Calculated properties

Formula	Symmetry	System	Functional	Remark	Result	measured
high-angle Σ5 (310)[001] symmetric tilt GB of fcc Rh	-	-	r2SCAN meta-GGA	-	radius of the largest interstitial hole, to the nearest nucleus 2.08 Å	-
quartz (SiO2)	P3_221, No. 154	O vacancy defect neighboring P at the Si position, net spin moment: 0 μB for charge +3, 1 μB for charge +2, metastable defect configuration for charge +2	HSE06 hybrid DFT	it has rearranged away from the named sites; the pair isn't bound at some charges; an unsure charge correction	(3+/2+) CTL above the VBM 3.17 eV; (3+/2+) CTL below the CBM 4.65 eV	-
La-substituted polar orthorhombic Hf0.5Zr0.5O2 with La on 12.5% of cation sites and 3.12% of the O sites vacant to compensate it	-	(001)-oriented film at +2% biaxial strain, single Hf14Zr14La4O62 special quasirandom structure	DFT (PBEsol)	not checked against measurements; the polar phase is strongly distorted	lattice constant a 5.384 Å; cell parameter b 5.208 Å; lattice parameter c 5.088 Å	-
interstitial F in amorphous In-Ga oxide (In:Ga = 1:1)	-	at a site where it rests at charge -1 as a fluoride ion, with F bonded to In at 2.21 Å, In at 2.32 Å, In at 2.39 Å, Fermi level at the conduction band minimum, against ½F2	DD-PBE0	a learned potential made the glass; not checked against measurements; one site in one model	formation energy at charge -1 -3.51 eV	-
amorphous In-Ga-Zn oxide (In:Ga:Zn = 4:1:1)	-	In atom (bonded to 4 O; 3.79 Å from the defect) at an O vacancy (charge 0; the missing O was bonded to 2 In, 1 Ga and 1 Zn; nearest metals Ga at 1.3 Å, In at 2.0 Å, In at 2.4 Å, Zn at 2.5 Å and In at 3.5 Å)	LAK on r2SCAN geometries	such values missed their lab check, which had only other elements; a learned potential made the glass; the sign means little, as η is near 1	¹¹⁵In C_Q -202 MHz	-
the gas-phase dissociation GeF4(py)⁺ (in loosely held pieces) → GeF4⁺ + pyridine	-	py: pyridine	ωB97M-V//ωB97X-D3(BJ)	not checked against measurements	E_diss at 0 K 5.72 eV	-
α-AlF3	R-3c, No. 167	N at the F position	r2SCAN with HSE06 band edges	an unsure finite-size correction; the host's gap may be too narrow	(−/2−) CTL above the VBM 9.58 eV; (−/2−) CTL below the CBM 0.94 eV	-
gas-phase negative ion formation via e⁻ + NiOCl → NiO + Cl⁻	-	-	B2GP-PLYP-D3(BJ)//ωB97X-D3(BJ)	not checked against measurements; spin-contaminated	minimum energy thermochemically required for the reaction at 0 K 0.26 eV	-
amorphous Si3N4 with 4.3 NH2 and 4.3 NH per nm²	-	Hf atom (in Br3Hf; bonded to 3 Br, and to 2 N of the surface) of reacted HfBr4 (split into Br3Hf (on N) and Br (on Si)), coverage 0.86 per nm²	r2SCAN ΔSCF on r2SCAN+rVV10 geometries	its lab check passed, but had no case like this; one small patch, and a learned potential made the glass; the surface is metastable, as it has a lower form; its calibration, in a metal, may not carry over; other products may be lower; less sure, as electrons probably drifted into a level that the hole pulls down; less sure for a transition metal in a compound	Hf 4f7/2 binding energy (referenced to the vacuum level of the adsorbate-free surface, calibrated to one measured line) 20.99 eV	-
Si	-	B interstitial, total spin moment of 1 μB in the 0 charge state and 0 μB in the -1 charge state	r2SCAN meta-GGA	one charge is never the lowest (negative U)	ΔQ (0/-1) 2.00 amu^½ Å; max. atomic displacement, 0/-1 0.24 Å	-
diamond-structure Si (Fd-3m) in which As replaces 0.463% of the atoms (N_As = 2.3×10²⁰ cm⁻³)	-	periodically repeated neutral dopants, lattice constants fixed at the undoped r2SCAN values, no SOC	r2SCAN meta-GGA	not checked against measurements	Fermi energy E_F above the conduction-band minimum (CBM) 0.120 eV	-
nitrogen substituting for oxygen in amorphous indium gallium zinc oxide (In:Ga:Zn = 2:1:2)	-	O site originally coordinated by two Zn at 1.93 and 1.93 Å and two In at 2.16 and 2.22 Å	HSE06 hybrid DFT	a learned potential made the glass; not checked against measurements, and a related check on crystals missed; one site in one model	(+/−) CTL above the VBM 1.37 eV	-
fluorine substituting for oxygen in amorphous indium gallium zinc oxide (In:Ga:Zn = 3:1:1)	-	O site with Zn–O = 2.07 Å and In–O = 2.12, 2.16, 2.22 Å before defect formation	HSE06 (relaxed in HSE06)	a learned potential made the glass; not checked against measurements; one site in one model	energy of reaction of ½F2 with the oxygen vacancy of charge 0 to give a filled site of charge +1 (Fermi level at the bottom of the conduction band, negative if energetically favourable) -4.69 eV; energy of reaction of ½F2 with the oxygen vacancy of charge +2 to give a filled site of charge +1 (Fermi level at the bottom of the conduction band, negative if energetically favourable) -4.81 eV	-
Ta6Ga5	P6_3/mmc, No. 194	relaxed using the r2SCAN functional	LAK + Boltzmann transport with a constant mean free path	the same calculation in r2SCAN missed its lab check	single-band carrier concentration at 295 K from the absolute value of the mean R_H 0.890 ×10²² cm⁻³; Hall mobility μ_H at 295 K per nanometer of mean free path 3.28 cm²/Vs	-
ZrAl3(101) surface	I4/mmm, No. 139	outer planes as cut: Zr/Al/Zr/Al at depths of 0.0/0.5/0.9/1.4 Å, axes: 4.0 × 4.0 × 17.3 Å	RPBE//rev-vdW-DF2	not checked against measurements	E_surf (at mid-range chemical potentials) 2.02 J/m2	-
single Ag atom on free-standing ML h-BN with an B-rich 5-7 tilt grain boundary (B-B bonds, misorientation 21.8°)	-	-	rev-vdW-DF2 on r2SCAN+rVV10 geometries	the same calculation in r2SCAN+rVV10 missed its lab check	adsorption energy at the most stable site, relative to the isolated atom (positive = bound) 0.63 eV; saddle-point energy for permeation relative to the free atom 4.84 eV; energy at the global minimum site vs. adatom on the pristine sheet -0.45 eV; energy of the penetration transition state referenced to the adatom on the pristine sheet 5.02 eV	-
the aqueous cleavage of the Si-H bond of Si(GeH3)2(SiH3)-H (a cluster model of SiGe) by HF	-	3 further explicit waters, etchant at 1 mol/L, associative path	LC-ωPBE-D3(BJ)/SMD//B3LYP-D4	this method missed its lab check	Gibbs free energy of the reactant complex relative to the separated reactants at 25 °C 24.7 kJ mol⁻¹; Gibbs free energy of the intermediate (adduct) relative to the separated reactants at 25 °C 91.2 kJ mol⁻¹; G(TS2) − G(separated reactants) for the Si–H bond-breaking and H-transfer step at 25 °C 92.2 kJ mol⁻¹; relative free energy of the product complex (PC) at 25 °C, with the sum of the isolated reactants set to zero -21.3 kJ mol⁻¹	-
amorphous InGaZnO4 of low density (4.75 g/cm³)	-	In atom (bonded to 5 O; 3.92 Å from the defect) at an O vacancy holding two H (charge +2; as one H on metal and a hydroxyl; the missing O was bonded to 2 In and 1 Ga; nearest metals Ga at 1.7 Å, In at 2.0 Å, In at 2.4 Å, Ga at 3.3 Å and Zn at 3.8 Å)	HSE06 on r2SCAN geometries	such values missed their lab check, which had only other elements; a learned potential made the glass	¹¹⁵In C_Q 326 MHz	-
wurtzite Al0.75Sc0.25N with 8.33% Zn and 8.33% Zr on the cation sublattice	-	no applied stress, one SQS realization with cell contents Al28Sc12Zr4Zn4N48	r2SCAN+rVV10	-	longitudinal bulk acoustic wave velocity along the c axis, open circuit 8.24 km s⁻¹	-
subsurface interstitial O under the Al/Ir-terminated IrAl(110) surface	-	the most weakly bound atom of an adsorbed layer of 5.9 O atoms/nm² (3 per cell), with the others left on the surface, most stable site 2.15 to 4.3 Å deep	rev-vdW-DF2	a whole plane shifted sideways, so it may depend on the slab's size	largest O-induced displacement of a host atom (all O atoms in the cell combined) 0.73 Å; energy needed to deform the host lattice to accommodate all O atoms in the cell 3.05 eV	-
C substituting for Se in free-standing monolayer 1T-PtSe2	-	-	r2SCAN+rVV10+SOC	such values missed their lab check	(0/−) CTL above the VBM 1.51 eV; (0/−) CTL below the CBM -0.11 eV; (0/-1) charge transition level relative to the vacuum level -4.24 eV	-
AlN in the flat-layer P6_3/mmc-type hexagonal structure (planarity imposed), with Li on 4.17% and Ti on 8.33% of cation sites	-	no applied stress, one SQS realization with cell contents Al42Ti4Li2N48	DFT (PBEsol)	not checked against measurements	energy difference from the wurtzite phase, E − E_wurtzite 104.9 meV per formula unit	-
titanium-doped ZrO2, monoclinic P21/c polymorph, 6.25% cation-site doping	-	in-plane cell vectors of the polar phase's (111) plane scaled by -1% biaxial strain, own orientation of lowest energy, one special quasi-random Zr30Ti2O64 cell	r2SCAN meta-GGA	not checked against measurements; the monoclinic phase is strongly distorted	mean strain-clamped static permittivity, electronic plus ionic 25.0; static permittivity normal to the film at fixed strain, with its long axis at about 55° to the film's normal, its twofold axis at about 55° to the film's normal and the normal within its acute angle 22.4; mean optical dielectric constant 4.93; minimum principal static dielectric constant (clamped, constant strain) 17.5; ε_2^S (static, ε_1^S ≤ ε_2^S ≤ ε_3^S, principal values) 24.9; highest principal static k value at fixed strain 32.6	-
gas-phase ion-pair formation e⁻ + Htriaz → (CH3)2CHNHNNC(CH3)2⁺ + H⁻ + e⁻	-	parent molecule: 1,3-diisopropyltriazene	B2GP-PLYP-D3(BJ)//ωB97X-D3(BJ)	not checked against measurements	minimum energy thermochemically required for the reaction at 0 K 8.69 eV	-
zinc blende Si0.5Ge0.5	F-43m, No. 216	Cu at the Si position, an ordered alloy, charge -2, spin 1/2, about Cs symmetry, nucleus: Si with 4 Ge at 2.40 to 2.41 Å, 6.12 Å from the atom with the most spin, mean of 2 alike	HSE06 hybrid DFT	-	spin density integrated over the atom's Voronoi cell 0.013 electrons; l = 0 projected spin population in the atom's PAW sphere 0.001 electrons; N_p↑ − N_p↓ in the atom's PAW sphere 0.005 electrons	-
a shorted capacitor of polar (Pca21) HfO2 (001) between Nb(110) electrodes	-	8 cation planes thick, bcc Nb strained to fit the film, abrupt single-domain model, polarization counted from cubic fluorite	r2SCAN+rVV10	not checked against measurements	out-of-plane internal field E_int in the film (positive if parallel to the polarization) 1.3 MV/cm	-
the gas-phase dissociation SeF6⁻ → SeF5 + F⁻	-	-	ωB97M-V//ωB97X-D3(BJ)	not checked against measurements; unsure, as CCSD(T) disagrees	E_diss at 0 K 3.65 eV	-
CoSn-type RhPb	-	-	LAK	not checked against measurements; the lattice has imaginary phonons at 295 K in one or more functionals	total Fermi surface area, summed over both spins 19.8 Å⁻²; average carrier speed at the Fermi level 8.53 ×10⁵ m/s; density of states at the Fermi level 0.322 states/(eV atom)	-
an O vacancy in amorphous Ga-Zn oxide (Ga:Zn = 1:1)	-	162-atom sample no. 5, Fermi level at the conduction band minimum, against ½O2	HISS	a learned potential made the glass; not checked against measurements; corrected for the glass's own relaxation	E_form (q = +2, most stable site) 4.41 eV; E_form (q = 0, most stable site) 3.32 eV	-
a-In–Ga–Zn–O with cation ratio In:Ga:Zn = 2:2:1	-	O atom (bonded to 1 In, 1 Ga and 1 Zn at 1.84 to 2.17 Å), sample 1, generated by quenching, no defect introduced	LAK on r2SCAN geometries	such values missed their lab check; a learned potential made the glass	¹⁷O C_Q 4.02 MHz	-
bare Ru(0001)	-	reaction HfCp(NMe2)3 → Hf(C5H5)(NMe2)2* + NMe2* (HfCp(NMe2)3 = (cyclopentadienyl)tris(dimethylamido)hafnium) at a full inhibitor layer of benzaldehyde (bound by benzaldehyde → C7H5O* + ½ H2; 2.5 per nm²), less one molecule per cell,, 1.57 nm² cell, gas at 10 Pa	transition-state theory on rev-vdW-DF2//r2SCAN+rVV10	not checked against measurements; with estimated vibrations	log10 of the forward rate constant from the adsorbed state (s⁻¹) at 250 °C -9.1	-
L21 ScCu2In	-	-	RPBE	-	a 6.501 Å	a = 6.362 Å (diffraction)